DFT results

Q: What does r²SCAN give for rock salt EuSe?
A: The volume is 29 Å³/atom.
Experiment gives EuSe (Fm-3m) a volume of 29.66 Å³/atom (diffraction).

Task: estimate the r²SCAN result for cubic Cr₂ZnSe₄ (Fd-3m).
Answer: volume 21 Å³/atom

Task: estimate the optB88-vdW result for rhombohedral Fe₂LuO₄ (R-3m).
Answer: volume 12 Å³/atom
Measurements on it find a volume of 12.34 Å³/atom (diffraction).

Task: estimate the B3LYP result for rubidium-intercalated graphite (RbC₈).
Answer: volume 14 Å³/atom

Q: What does r²SCAN+rVV10 give for Pd (Fm-3m)?
A: The volume is 15 Å³/atom.
Measurements on it find a volume of 14.75 Å³/atom (diffraction).

Q: What does optB86b-vdW give for tetragonal Li₂B₄O₇ (I4₁cd)?
A: The volume is 9 Å³/atom.
Experimentally, it has a volume of 8.85 Å³/atom (diffraction).

Q: What does r²SCAN+D4 give for cubic SnRb₂Br₆?
A: The volume is 34 Å³/atom.

Task: estimate the revPBE+D3 result for blue vitriol (CuSO₄·5H₂O).
Answer: volume 9 Å³/atom
As measured, CuSO4·5H2O (P-1) has a volume of 8.55 Å³/atom (295 K, diffraction).

Q: What does r²SCAN give for Heusler Ni2VSn (Fm-3m)?
A: The volume is 14 Å³/atom.
In the lab, it shows a volume of 13.74 Å³/atom (diffraction).

Q: What does PBE give for paramelaconite (Cu₄O₃)?
A: The volume is 12 Å³/atom.
Experimentally, Cu4O3 (I41/amd) has a volume of 12.09 Å³/atom (diffraction).

Task: estimate the rVV10 result for hexagonal CdS.
Answer: volume 26 Å³/atom
In experiments on it, the volume is 25.12 Å³/atom (diffraction).

Q: What does PET-OMat (a learned potential that was trained on PBE), at its own relaxed structure and not DFT's give for beta-Cs₂SO₄?
A: The volume is 21 Å³/atom.
In the lab, it shows a volume of 20.00 Å³/atom (diffraction).

Task: estimate the r²SCAN+D4 result for olivine-type Cd₂GeO₄ (Pnma).
Answer: volume 14 Å³/atom
In the lab, Cd2GeO4 (Pnma) shows a volume of 13.54 Å³/atom (diffraction).

Task: estimate the HSE06+D3 result for gamma-InSe (R3m).
Answer: volume 28 Å³/atom

Task: estimate the r²SCAN result for half-Heusler SnPtTi.
Answer: volume 20 Å³/atom
Experimentally, it has a volume of 19.48 Å³/atom (diffraction).

Q: What does r²SCAN+rVV10 give for cubic NH₄Cl (P-43m)?
A: The volume is 9 Å³/atom.